First-principles data

Compound  Space group  Case  Functional  Remark  Result  measured
monoclinic C14H24N2NiO15P4  C2/c  at 1 GPa  rVV10  without LO-TO splitting  highest zone-center phonon frequency 3269 cm-1  -
ZrPd5Ga  P4/mmm  -2% uniaxial strain along [001]  PET-OMat-S (machine-learned potential)  -  volume 16.4 Å³/atom  -
monoclinic InSbSe2  C2/m  -  HSE  -  calculated band gap 0.71 eV  -
cubic YbTlF3  Pm-3m  -  HSE  doubtful: two programs disagree under PBEsol; 4f levels left out  calculated band gap 5.70 eV  -
tetragonal NiAl2  I4/mcm  -  GGA-PBEsol  -  density of states within about 0.4 eV of the Fermi level 0.406 states/eV per atom  -
rhombohedral Tl3AsS3  R3m  biaxial ε∥ = -1.6%, (0001) plane  vdW-DF-cx  -  volume 25.7 Å³/atom  unstrained Tl3AsS3 (R3m): volume 26.41 Å³/atom (diffraction)
VPb2  P6222  -  HSE  not the ground state  formation energy 0.22 eV/atom  -
monoclinic Zr4AsSe5  C2/m  biaxial ε∥ = -1.2%, (001) plane  LDA  -  density of states within about 0.2 eV of the Fermi level 0.406 states/eV per atom  -
Pt2Cu4Al  R3m  -  GGA-PBEsol  -  formation energy -0.13 eV/atom  -
TaRuCoPt  Pmmm  -  r²SCAN  -  volume 14.0 Å³/atom  -
Co6SiSb  P4/mmm  -1.5% uniaxial strain along [001]  PBEsol+DMFT  -  largest lasting moment of a d shell in the paramagnet 0.593 μB; largest instantaneous moment of a d shell 1.520 μB; mass enhancement of the quasiparticles 1.736  -
monoclinic In3MgSr2  Cm  -  MACE-MPA-0 (machine-learned potential)  -  bulk modulus 29 GPa  -
rhombohedral Zn4CdSe4Te  R3m  biaxial ε∥ = +2%, (0001) plane  HSE  -  calculated band gap 0.80 eV  -
orthorhombic Ni3Fe4Mn  Pmm2  -  HSEsol  doubtful: the cell isn't fully relaxed  calculated band gap 0.00 eV  -
hexagonal Ga2PbPt2  P6_3/mmc  -  PET-MAD-S 1.6 (machine-learned potential)  -  bulk modulus 106 GPa  -
hexagonal SnKAs  P6_3mc  in the KSnSb lattice  r²SCAN  doubtful  mean electron effective mass 0.25 m_e  -
cubic V4N  Pm-3m  -  SevenNet-0 (machine-learned potential)  -  volume 11.7 Å³/atom  -
PtNi2Si4  R-3m  -  r²SCAN  -  volume 13.6 Å³/atom  -
monoclinic CuLiRbAs  P2_1/m  biaxial ε∥ = +1%, (001) plane  evGW0@PBEsol  -  calculated band gap 1.00 eV  -
triclinic C4H8N2O2Se  P-1  -  HSE06+D3  doubtful: the cell may not be fully relaxed  mean electron effective mass 3.09 m_e  -
CsRbSnI6  I-4m2  -  HSE12  -  calculated band gap 0.91 eV  -
trigonal NbMoHf  P3m1  -  PET-OMAD-S (machine-learned potential)  -  lowest optical phonon at the zone centre (negative if imaginary) 113.2 cm⁻¹  -
orthorhombic BAl4NAs4  Imm2  -  r²SCAN  -  volume 18.6 Å³/atom  -
triclinic GaIn2Zn2Ge  P1  biaxial ε∥ = -1.6%, (001) plane  PET-MAD-S 1.6 (machine-learned potential)  doubtful  volume 19.8 Å³/atom  -
trigonal ZrSrTeO6  P312  at 9 GPa  HLE17  doubtful  hole mass (harmonic mean over directions) 6.721 m_e  -
monoclinic CI3F3Si  C2/m  at 3 GPa  r2SCAN+D3(BJ)+SOC  doubtful  mean electron effective mass 0.90 m_e  -
Al4SnSiTe2  I-4  -1% biaxial strain in the (001) plane  rev-vdW-DF2  -  calculated band gap 0.90 eV  -
monoclinic ordered In0.8Al0.2As  Cm  biaxial ε∥ = -1.5%, (100) plane  HSE  -  calculated smallest direct gap 0.901 eV; energy relative to the unstrained cell 4.713 meV/atom; mean in-plane stress, positive in tension -1.860 GPa  -
monoclinic Ni2FePt2Si2  C2/m  ferromagnetic alignment  HISS  doubtful: the cells may be in different spin or electronic states, so their differences needn't come from the stated change  net magnetic moment 0.46 μB/atom  -
PbSnS2  Amm2  +1% biaxial strain in the (001) plane  HSE  -  calculated smallest direct gap 1.343 eV  -
tetragonal IrTa2  I4/mmm  ε_[001] = -2%, uniaxial  HSE  -  density of states within about 0.2 eV of the Fermi level 0.762 states/eV per atom; mean Fermi velocity 4.230 10⁵ m/s  -
orthorhombic Pt3V2  Immm  at 3 GPa  r²SCAN  -  density of states within about 0.2 eV of the Fermi level 0.783 states/eV per atom  -